wurtzite InAs (space group P63mc), +2% uniaxial strain along [11-20], other dimensions held | GFN1-xTB (tight binding) (remark: without LO-TO splitting) | ω_max(Γ): 225 cm-1 [observed: InAs (P63mc): highest zone-centre phonon 217.2 cm⁻¹ (nanostructure, 78 K, Raman scattering)]
NbRu2 (space group P-6m2, no. 187) | DFT-r2SCAN | DOS within ~0.2 eV of EF: 0.983 states/eV per atom | isotropically averaged Drude plasma energy: 5.991 eV | in-plane Drude plasma frequency: 6.747 eV | intraband plasma energy for polarisation parallel to the c axis: 4.079 eV | orientationally averaged ρλ figure of merit: 7.447 10⁻¹⁶ Ω m² | basal-plane ρλ: 5.977 10⁻¹⁶ Ω m²